Crystal, Symmetry, System, Method, Remark, Calculated energy gap [eV], lab value
S1 Se1 W1, P-3m1, (0001) in-plane biaxial strain of +3%, GGA-PBE, -, 0.62, "S1 Se1 W1 (P3m1): optical gap 1.89 eV (film, 1 layer, 4 K, reflectance contrast and photoluminescence)"
Ge3 Si2 Sn1, Imm2, (001) in-plane biaxial strain of +2.4%, HSE, "doubtful: the step to a band edge, which was taken from another method's bands, may not hold here", 0.65, -
Cd3 Se2 Sn1 Te2, P4mm, "(001)-plane biaxial strain: +3%, cell clamped out of plane", rev-vdW-DF2, -, 0.00, -
As2 Ga3 N1, P3m1, +1% strain applied along the [0001] axis, r²SCAN, -, 0.00, -
Ni1 Pt2 Si4 Ti1, Pm, -, BLYP, -, 0.00, -
InN, F-43m, -, HSE, -, 0.33, "band gap 0.61 eV (zincblende, direct)"
AlPO4, I-4, -1.5% biaxial strain in the (001) plane, HSE06@PBE, -, 7.74, unstrained AlPO4 (phase not stated): optical gap 8.1 eV
Al1 Ga1 P1 Sb1, Pmm2, -, HSE, "doubtful: the step to a band edge, which was taken from another method's bands, may not hold here", 0.94, -
Si5Ge3, P-43m, -, GW (G0W0 from PBEsol), -, 0.88, -
Hf1 O10 Zr4, I4/mmm, (001) in-plane biaxial strain of -0.75%, GGA-PBEsol, -, 3.27, -
Mo1 Se8 W3, P-6m2, (0001) in-plane biaxial strain of -1%, HSE06@PBE, -, 1.24, -
cubic perovskite strontium titanate, -, -, PBE0, -, 4.10, band gap 3.2 eV (cubic perovskite)